DFT results

We ran DFT-PBEsol on InBPSb in R3m, #160 (biaxial ε∥ = +1.5%, (0001) plane) and found that its lattice parameter along the a axis is 3.957 Å, its unit-cell parameter c is 19.46 Å, its D_calc is 5.253 g cm⁻³, its mean nearest-neighbour (NN) spacing is 2.199 Å, its minimum first-shell coordination distance d_min of P is 1.951 Å and its maximum distance from P to its first-shell neighbors is 1.951 Å. When BN in F-43m is calculated with DFT-PBEsol, the lattice parameter along the a axis is 3.607 Å, the D_calc is 3.511 g cm⁻³, the mean nearest-neighbour (NN) spacing is 1.562 Å and the average distance d_avg from B to the 4 nearest atoms is 1.562 Å. In experiments on BN (F-43m), a = 3.6 Å (cubic) and the density is 3480 kg/m³ (cubic (β)). We ran DFT-PBEsol on TiSi2C3 in P3m1 (-1.5% biaxial strain in the (0001) plane) and found that its lattice parameter along the a axis is 3.096 Å, its unit-cell parameter c is 7.914 Å, its D_calc is 3.540 g cm⁻³, its mean nearest-neighbour (NN) spacing is 1.900 Å, its minimum first-shell coordination distance d_min of Ti is 1.971 Å and its maximum distance from Ti to its first-shell neighbors is 2.072 Å. When GeSi3 in P3m1 (-0.8% biaxial strain in the (0001) plane) is calculated with DFT-PBEsol, the lattice parameter along the a axis is 3.840 Å, the unit-cell parameter c is 6.411 Å, the D_calc is 3.181 g cm⁻³, the mean nearest-neighbour (NN) spacing is 2.360 Å, the minimum first-shell coordination distance d_min of Si is 2.352 Å and the maximum distance from Si to its first-shell neighbors is 2.414 Å. When WC-type MoP (uniaxial strain ∥ [11-20]: -0.5%) is calculated with DFT-PBEsol, the lattice parameter along the a axis is 3.207 Å, the unit-cell parameter c is 3.175 Å, the D_calc is 7.477 g cm⁻³, the mean nearest-neighbour (NN) spacing is 2.436 Å, the minimum first-shell coordination distance d_min of Mo is 2.436 Å and the maximum distance from Mo to its first-shell neighbors is 2.438 Å. In experiments on unstrained MoP (P-6m2), a = 3.22, c = 3.19 Å and the density is 7.34 g/cm³. When ZrPtGe in F-43m, #216 (at p = 6 GPa) is calculated with DFT-PBEsol, the lattice parameter along the a axis is 6.057 Å, the D_calc is 10.73 g cm⁻³, the mean nearest-neighbour (NN) spacing is 2.623 Å, the minimum first-shell coordination distance d_min of Zr is 2.623 Å, the maximum distance from Zr to its first-shell neighbors is 2.623 Å and the dilatation ΔV/V is -3.414 %. When antifluorite Li2O is calculated with DFT-PBEsol, the lattice parameter along the a axis is 4.575 Å, the D_calc is 2.072 g cm⁻³ and the mean nearest-neighbour (NN) spacing is 1.981 Å. In the lab, Li2O (Fm-3m) shows a = 4.619 Å (antifluorite) and a density of 2.013 g/cm³ (CaF2 type). We ran DFT-PBEsol on antifluorite K2Te (at p = 3 GPa) and found that its lattice parameter along the a axis is 7.688 Å, its D_calc is 3.008 g cm⁻³, its mean nearest-neighbour (NN) spacing is 3.329 Å, its minimum first-shell coordination distance d_min of Te is 3.329 Å, its maximum distance from Te to its first-shell neighbors is 3.329 Å and its dilatation ΔV/V is -13.83 %. Experimentally, K2Te (antifluorite, Fm-3m) at ambient pressure has a = 8.168 Å. Experimentally, K2Te (fluorite, Fm-3m) at ambient pressure has a density of 2.52 g/cm³ (pycnometric). We ran DFT-PBEsol on B11 ZrAg in P4/nmm, #129 (at p = 3 GPa) and found that its lattice parameter along the a axis is 3.422 Å, its unit-cell parameter c is 6.466 Å, its D_calc is 8.733 g cm⁻³, its mean nearest-neighbour (NN) spacing is 2.856 Å, its minimum first-shell coordination distance d_min of Zr is 2.883 Å and its maximum distance from Zr to its first-shell neighbors is 3.431 Å. Experimentally, ZrAg (TiCu type (B11), P4/nmm) at ambient pressure has a = 3.47 Å. We ran DFT-PBEsol on O3-NaRhO2 (biaxial ε∥ = -1.5%, (0001) plane) and found that its lattice parameter along the a axis is 3.075 Å, its unit-cell parameter c is 15.45 Å, its D_calc is 6.218 g cm⁻³, its mean nearest-neighbour (NN) spacing is 2.127 Å, its minimum first-shell coordination distance d_min of O is 2.051 Å and its maximum distance from O to its first-shell neighbors is 2.051 Å. Measurements on unstrained NaRhO2 (R-3m) find a = 3.097, c = 15.527 Å (diffraction). We ran DFT-PBEsol on ordered Sc0.5Ga0.5N in R-3m, #166 (at p = 4 GPa) and found that its lattice parameter along the a axis is 3.091 Å, its unit-cell parameter c is 14.68 Å, its D_calc is 5.851 g cm⁻³, its mean nearest-neighbour (NN) spacing is 2.151 Å, its minimum first-shell coordination distance d_min of Sc is 2.191 Å and its maximum distance from Sc to its first-shell neighbors is 2.191 Å. When layered LiCoO2 is calculated with DFT-PBEsol, the lattice parameter along the a axis is 2.815 Å, the unit-cell parameter c is 13.82 Å, the D_calc is 5.143 g cm⁻³, the mean nearest-neighbour (NN) spacing is 1.952 Å, the minimum first-shell coordination distance d_min of O is 1.908 Å and the maximum distance from O to its first-shell neighbors is 2.083 Å. Experiment gives it a = 2.813, c = 14.063 Å (powder X-ray diffraction) and a density of 5.1 g/cm³.